Computed values

* tetragonal lithium hexafluoromanganate(IV) (Li₂MnF₆) (P4₂/mnm): GGA-PBEsol theoretical density 3.310 g/cm3, average nearest-neighbor distance ⟨dNN⟩ 1.857 Å, unit cell dimension a 4.570 Å, c lattice constant 8.781 Å, mean distance between the manganese site and the 6 closest atoms 1.816 Å
* orthorhombic calcium titanium trioxide (CaTiO₃) (Amm2): GW (G0W0@PBE) calculated bandgap energy 4.12 eV [expt.: CaTiO3 (orthorhombic, Pnma): band gap 3.6 eV]
* rhombohedral Ga₃InO₆ (R3), biaxial ε∥ = +1%, (0001) plane: GGA-PBEsol out-of-plane strain normal to (0001) -0.794 %
* hexagonal gallium mononitride (GaN) (P6₃/mmc): GGA-PBE cell volume per atom 10.0 Å³ per atom [expt.: GaN (P63mc): volume 11.52 Å³/atom (diffraction)]
* tetragonal C₂HfZr (P4/mmm), uniaxially strained by -3.6% along [001]: GGA-PBEsol (remark: without LO-TO splitting) highest-frequency Γ mode without LO–TO splitting 634 cm⁻¹
* Ga4PbSi (R3m), -1% uniaxial strain along [0001]: PET-OMat-S (machine-learned potential) cell volume per atom 22.4 Å³ per atom
* Sr2OCl2 (Cmmm): r²SCAN calculated minimum direct band gap 4.227 eV
* rhombohedral C₈HfSi₇ (R3m): r²SCAN enthalpy of formation -0.27 eV per atom
* BiSbSeTe2 (P21/m): PBE+D3(BJ) polycrystalline shear modulus in the Voigt-Reuss-Hill approximation 22.37 GPa, Hill-averaged Young's modulus 55.52 GPa
* CsCl-type iron monoaluminide, at a pressure of 5 GPa: PBE+D2 cell volume per atom 11.2 Å³ per atom [expt.: FeAl (Pm-3m) at ambient pressure: volume 12.32 Å³/atom (diffraction)]
* Mg3Zn2O5 (R-3m), at 4 GPa: HSE calculated bandgap energy 4.16 eV
* orthorhombic Fe₂SnV (Ama2): GGA-PBE density of states at the Fermi level 0.792 states/eV per atom, spin polarization near the Fermi level 27.63 %, maximum spin magnetic moment on a single atom 2.229 μ_B